Simulation summary

Compound  Space group  Theory  Remark  Result  experiment
magnesium aluminate (MgAl₂O₄)  No. 82  r2SCAN  -  cell volume per atom 12.1 Å³/atom  MgAl2O4 (Fd-3m): volume = 9.87 Å³/atom (diffraction)
GeW₂O₇  No. 2  r²SCAN+U+rVV10  the magnetic order is undecided  maximum local magnetic moment 0.90 μB; net magnetization 0.00 T; FM stabilisation energy against the most favourable competing order -15.4 meV per magnetic atom  -